{"compound": "Cd4SSe2Te", "space_group": "Pmm2", "method": "Stillinger-Weber (force field)", "V/N [Å^3/atom]": 28.4}
{"compound": "Mn3Ir", "space_group": "P63/mmc", "system": "+2.4% biaxial strain in the (10-10) plane", "method": "PET-OMAD-S (machine-learned potential)", "V/N [Å^3/atom]": 11.6}
{"compound": "TiMoH", "space_group": "Cm", "system": "-3% uniaxial deformation along [001]", "method": "DFT-PBEsol", "V/N [Å^3/atom]": 11.1}
{"compound": "MnFe", "space_group": "P4/mmm", "method": "DFT-PBEsol", "remark": "doubtful: the run may have ended in a false, metastable or unconverged electronic or spin state", "V/N [Å^3/atom]": 10.1}
{"compound": "TiNbC2", "space_group": "P4/mmm", "system": "at p = 1.5 GPa", "method": "DFT-PBE", "V/N [Å^3/atom]": 10.7}
{"compound": "ordered PtGe0.5Si0.5", "space_group": "Pmma", "system": "+3% biaxial strain parallel to (001)", "method": "DFT-PBE", "V/N [Å^3/atom]": 16.3}
{"compound": "LiNbO2", "space_group": "P63/mmc", "method": "DFT-PBE", "V/N [Å^3/atom]": 9.7, "experiment": "volume = 9.66 Å³/atom (diffraction)"}
{"compound": "NaMgAs", "space_group": "P4/nmm", "system": "+0.75% uniaxial deformation along [001]", "method": "PET-MAD-S 1.6 (machine-learned potential)", "V/N [Å^3/atom]": 22.8, "experiment": "unstrained NaMgAs (P4/nmm): volume = 23.26 Å³/atom (diffraction)"}
{"compound": "rutile NbO2", "space_group": "P42/mnm", "method": "revPBE", "V/N [Å^3/atom]": 12.1, "experiment": "NbO2 (I41/a): volume = 11.72 Å³/atom (diffraction)"}
{"compound": "GeSiC2", "space_group": "P-6m2", "method": "DFT (LDA)", "V/N [Å^3/atom]": 14.4}
{"compound": "FeCoPdMn", "space_group": "Pmmm", "method": "DFT-PBEsol", "V/N [Å^3/atom]": 12.7}
{"compound": "YSc2InN4", "space_group": "P4/mmm", "method": "DFT (LDA)", "V/N [Å^3/atom]": 12.1}
{"compound": "SnGe2", "space_group": "C2/m", "method": "MACE-MPA-0 (machine-learned potential)", "V/N [Å^3/atom]": 27.0}
{"compound": "CoPdSi4", "space_group": "R-3m", "system": "-2% uniaxial strain along [0001]", "method": "DFT (r2SCAN)", "V/N [Å^3/atom]": 14.0}
{"compound": "Ga4Al2P5As", "space_group": "Pmm2", "system": "-1% uniaxial strain along [010]", "method": "PET-OMAD-S (machine-learned potential)", "V/N [Å^3/atom]": 20.5}
{"compound": "NaLi2Bi3S6", "space_group": "C2/m", "system": "+3% biaxial strain in the (010) plane", "method": "MACE-MPA-0 (machine-learned potential)", "V/N [Å^3/atom]": 23.8}
{"compound": "CoPt2Ni3Si6", "space_group": "P4mm", "system": "+0.5% biaxial strain parallel to (001)", "method": "SevenNet-l3i5 (machine-learned potential)", "V/N [Å^3/atom]": 12.6}
{"compound": "Ti3Co3GeSi2", "space_group": "P-6", "method": "DFT-PBEsol", "V/N [Å^3/atom]": 12.8}
{"compound": "tetracobalt nitride", "space_group": "P-43m", "method": "PET-OMat-S (machine-learned potential)", "V/N [Å^3/atom]": 10.5}
{"compound": "ordered Ta0.25Nb0.75Bi", "space_group": "Pmm2", "system": "at p = 1.5 GPa", "method": "MS2", "V/N [Å^3/atom]": 22.2}
{"compound": "AuAg2In", "space_group": "P3m1", "method": "RPBE", "V/N [Å^3/atom]": 20.2}
{"compound": "ordered Ga0.25Al0.75S", "space_group": "I-42m", "system": "at p = 7.5 GPa", "method": "MACE-MPA-0 (machine-learned potential)", "V/N [Å^3/atom]": 18.1}
{"compound": "WNb", "space_group": "Cmmm", "method": "DFT-PBEsol", "V/N [Å^3/atom]": 16.4}
{"compound": "cristobalite-type boron orthophosphate", "system": "+1% uniaxial deformation along [100]", "method": "r²SCAN+D4", "V/N [Å^3/atom]": 10.5, "experiment": "unstrained BPO4 (I-4): volume = 10.38 Å³/atom (diffraction)"}